First-principles data

At the HSE level, cubic perovskite CsCdBr3 shows a theoretical VBM–CBM gap of 1.90 eV. When CsCdBr3 (P63/mmc) is measured, the optical gap is 4.1 eV (experimental value quoted from earlier work).